DFT results

Crystal  Space group  System  Theory  Remark  Result  measured
tantalum niobium phosphide (TaNbP<sub>2</sub>)  R-3m  -  optB86b-vdW  doubtful: it includes the strain energy of another functional's geometry  heat of formation -0.53 eV atom⁻¹  -
Ru-Au compound RuAu<sub>4</sub>  R-3m  +1.5% biaxial strain in the (0001) plane  SevenNet-0 (machine-learned potential)  -  cell volume per atom 17.3 Å³/atom  -
hafnium tin oxide (HfSn<sub>3</sub>O<sub>8</sub>)  P2/m  -  PBEsol+U  -  electron effective mass m* 0.21 m_e  -
silica  P6<sub>2</sub>22  +1% uniaxial strain along [1-100]  GLLB-SC  -  electron effective mass m* 0.57 m_e  SiO2 (amorphous): electron mass = 0.5 m_e (film, tunnelling effective mass, thermally grown thin oxide, Fowler-Nordheim tunnelling)
Cr3B4  Immm  +4.5% biaxial strain in the (100) plane  GGA-PBEsol  -  cell volume per atom 8.3 Å³/atom  unstrained Cr3B4 (Immm): volume = 8.20 Å³/atom (diffraction)
Nb-Ru-Al compound Nb<sub>3</sub>Ru<sub>2</sub>Al<sub>7</sub>  Fmmm  -0.5% biaxial strain in the (100) plane  SCAN  -  calculated energy gap 0.00 eV  -
lead aluminum zirconium oxide (PbAl<sub>2</sub>ZrO<sub>6</sub>)  Imm2  -  MACE-MPA-0 (machine-learned potential)  -  wavenumber of the lowest-lying optical phonon at the Brillouin zone centre (negative if imaginary) -198.9 1/cm  -
chromium(II) fluoride  P2<sub>1</sub>/c  -  PBE+D3(BJ)  -  wavenumber of the lowest-lying optical phonon at the Brillouin zone centre (negative if imaginary) 54.40 1/cm  -